{"compound": "PdAs₂S₄", "space_group": "Pca2₁", "method": "r2SCAN+rVV10", "density [g/cm³]": 4.18, "energy above competing phases [meV/atom]": 8, "cohesive energy [eV/atom]": 3.52}
{"compound": "Mn₃ReO₈", "space_group": "P3̄m1", "method": "HSE", "calculated least direct gap [eV]": 0.96}
{"compound": "Y₂FeMoO₆", "space_group": "P2₁/c", "method": "r2SCAN+U", "shear modulus [GPa]": 79, "Young's modulus [GPa]": 208}
{"compound": "MnCoAl₂", "space_group": "I4/mmm", "system": "double counting: fixed, bands: r2scan, kelvin: 600", "method": "r2SCAN+DMFT at 600 K with a fixed double counting, paramagnetic", "paramagnet's gap by DMFT [eV]": 0.0, "paramagnet's largest lasting local moment along one axis by DMFT [μB]": 1.71, "largest instantaneous local moment along one axis by DMFT [μB]": 2.32}
{"compound": "Nb₂MnAl₅", "space_group": "P4̄m2", "method": "r²SCAN", "volume [Å³ per atom]": 15.9}
{"compound": "InSiS", "space_group": "P2/m", "method": "r2SCAN+rVV10", "density [g/cm³]": 4.50, "energy above competing phases [meV/atom]": 37, "cohesive energy [eV/atom]": 3.95}
{"compound": "NbSeO₄F", "space_group": "Pmm2", "method": "r2SCAN+rVV10", "net magnetic moment [μB per atom]": 0.00}
{"compound": "LaGeO₂(PO₄)", "space_group": "P4̄2₁m", "method": "r2SCAN+rVV10", "density [g/cm³]": 4.88, "energy above competing phases [meV/atom]": 239, "cohesive energy [eV/atom]": 5.84}
{"compound": "Ni₂PtO₄", "space_group": "P222₁", "method": "r2SCAN+U", "lead of the best altermagnetic order over the best other [meV per magnetic atom]": -13.8}
{"compound": "SrCdAlF₇", "space_group": "P2₁/c", "method": "r²SCAN", "formation energy [eV per atom]": -3.55}
{"compound": "Mg₂MnRuN₄", "space_group": "P2/m", "method": "r²SCAN", "formation energy [eV per atom]": -0.56}
{"compound": "FeRhAl₂", "space_group": "P4/mmm", "method": "r²SCAN", "largest atomic moment [μB]": 2.08, "magnetisation [T]": 0.00, "size of the spin polarisation at Fermi level [%]": 0.00, "lead of parallel spins over the best other order [meV per magnetic atom]": -5}
{"compound": "VMn4H5", "space_group": "I4/m", "method": "r²SCAN", "largest atomic moment [μB]": 2.70, "magnetisation [T]": 1.51, "size of the spin polarisation at Fermi level [%]": 60}
{"compound": "Co4Rh5Pt", "space_group": "C2221", "method": "r²SCAN", "volume [Å³ per atom]": 13.0}
{"compound": "RuCu₃Si₃", "space_group": "P6₃/mmc", "method": "r²SCAN", "net magnetic moment [μB per atom]": 0.00}
{"compound": "TiCrMnC", "space_group": "P4/mmm", "method": "r²SCAN", "formation energy [eV per atom]": -0.47}
{"compound": "HfMnB₄", "space_group": "Cmmm", "method": "r²SCAN", "shear modulus [GPa]": 208, "Young's modulus [GPa]": 483}
{"compound": "hexagonal Laves phase FeBe₂", "method": "r²SCAN", "net magnetic moment [μB per atom]": 0.71, "measured": "net moment = 0.647 μB/atom (at 5 K, by magnetisation measurements)"}
{"compound": "NbV₂O₆", "space_group": "Pc", "method": "r2SCAN+U", "largest atomic moment [μB]": 1.41, "magnetisation [T]": 0.36, "lead of parallel spins over the best other order [meV per magnetic atom]": 5}
{"compound": "Ag₂₃Cd₁₅Zn₆S₉", "space_group": "P4̄m2", "method": "r2SCAN+rVV10", "shear modulus [GPa]": 28, "Young's modulus [GPa]": 75}
{"compound": "Cs₉(CN)₂I₇", "space_group": "C2/m", "method": "r²SCAN", "bulk modulus [GPa]": 12}
{"compound": "Mn₄C", "space_group": "Pm3̄m", "method": "r²SCAN", "net magnetic moment [μB per atom]": 1.10}
{"compound": "Cu(SCN)₂", "space_group": "P1̄", "system": "(101̄) face", "method": "r2SCAN+rVV10", "surface energy [J/m²]": 0.19}
{"compound": "CrRu6Ga5", "space_group": "Immm", "method": "r²SCAN", "largest atomic moment [μB]": 2.54, "magnetisation [T]": 0.06, "size of the spin polarisation at Fermi level [%]": 39, "lead of parallel spins over the best other order [meV per magnetic atom]": 19.5}